Simulation summary

compound & symmetry & method & remark & result & experiment \\
\hline
tetragonal Sc$_2$Pt$_9$Ga & P4/mmm & r2SCAN meta-GGA & - & ε′(633 nm) 19; absorptive part ε$_2$ of the complex permittivity for 633 nm light 30 & - \\
cubic Ba$_2$ZrTiO$_6$ & Fm$\bar{3}$m & HSE06 hybrid DFT & - & computed bandgap 3.9 eV & Ba2ZrTiO6 (alloy, Pm-3m): band gap = 3.3 eV (diffuse reflectance) \\
rhombohedral sodium silver iridium chloride (NaAg2IrCl6) & No. 148 & r2SCAN meta-GGA & - & average electron effective mass 2.80 m_0 & - \\
Li2Ag2ZnF6 & C2/m & r2SCAN meta-GGA & - & heat of formation -2.3 eV/atom & - \\
triclinic C$_5$H$_5$N$_9$ & P$\bar{1}$ & r2SCAN+rVV10 & - & 2p-projected electron count per C site in the occupied bands 2.6; centre of gravity of the occupied C 2p states with respect to the top of the valence band -5.58 eV; 1s-projected electron count per H site in the occupied bands 0.6; centre of gravity of the occupied H 1s states with respect to the top of the valence band -5.99 eV; 2p-projected electron count per N site in the occupied bands 3.1; centre of gravity of the occupied N 2p states with respect to the top of the valence band -5.14 eV & - \\
monoclinic C$_6$H$_{10}$N$_{18}$O$_4$ & P2$_1$/c & r2SCAN+rVV10 & - & E$_{hull}$ 483 meV per atom; atomization energy per atom 4.33 eV/atom; ρ$_{calc}$ 1.81 g/cc & - \\
trigonal NaLiThBr$_6$ & P$\bar{3}$1c & r2SCAN+rVV10 & - & V$_{zz}$(Na) -0.011 ×10²¹ V/m²; electric field gradient asymmetry η at the sodium nucleus 0.00; Na quadrupolar coupling magnitude 0.028 MHz; highest nuclear quadrupole resonance frequency of sodium 0.014 MHz; V$_{zz}$(Li) -0.011 ×10²¹ V/m²; electric field gradient asymmetry η at the lithium nucleus 0.00 & - \\
La6RuPt3 & P21/c & r2SCAN meta-GGA & - & ⟨V$_{Bader}$⟩(La) 26.2 Å^3; ⟨V$_{Bader}$⟩(Ru) 31.2 Å^3; ⟨V$_{Bader}$⟩(Pt) 36.3 Å^3 & - \\
orthorhombic Ni$_3$Pt$_3$Sn$_2$ & Pmmm & r2SCAN meta-GGA & - & ⟨V$_{Bader}$⟩(Ni) 11.5 Å^3; ⟨V$_{Bader}$⟩(Pt) 17.9 Å^3; ⟨V$_{Bader}$⟩(Sn) 14.2 Å^3 & - \\
monoclinic Mg$_8$Rh$_2$Cu & C2/m & r2SCAN meta-GGA & metallic, and in good metals electrons carry most of the heat & bulk/shear modulus ratio 2.68; P-wave velocity V$_P$ 4.84 km s⁻¹; shear sound velocity 2.42 km s⁻¹; average elastic wave velocity v$_m$ 2.71 km s⁻¹; Debye temperature 309 K; glass limit of κ$_{lat}$ 0.79 W/mK & - \\
Pu2Zr2O7 & Fd-3m & r2SCAN meta-GGA & - & volume 14 Å^3/atom & - \\
Ce4NiOS6 & P63mc & r2SCAN meta-GGA & - & Ni–S nearest-neighbor distance 2.16 Å; Ce–O nearest-neighbor distance 2.35 Å; Ce–S nearest-neighbor distance 2.81 Å & - \\
monoclinic Ca$_2$TiNbN$_4$ & P2/m & r2SCAN meta-GGA & - & intraband plasma frequency 4.11 eV; rms electron group velocity at E$_F$ 5.63 ×10⁵ m/s; ρ$_{0λ}$ product 16.8 ×10⁻¹⁶ Ω m²; lowest Drude plasma frequency 3.75 eV; maximum plasma frequency 4.40 eV; ρλ along the most favorable axis 15.2 ×10⁻¹⁶ Ω m² & - \\
triclinic C$_9$H$_{13}$FN$_6$O$_3$ & P$\bar{1}$ & r2SCAN+rVV10 & - & energy separation between the two highest valence bands 0.16 eV & - \\
hexagonal ScAuGa & P$\bar{6}$2m & r2SCAN meta-GGA & - & Au–Ga nearest-neighbor distance 2.66 Å; Sc–Au nearest-neighbor distance 2.86 Å & - \\
monoclinic Dy$_8$Rh$_5$C$_{12}$ & C2/m & r2SCAN meta-GGA & - & second-order elastic constant C$_{46}$ 8.9 GPa & - \\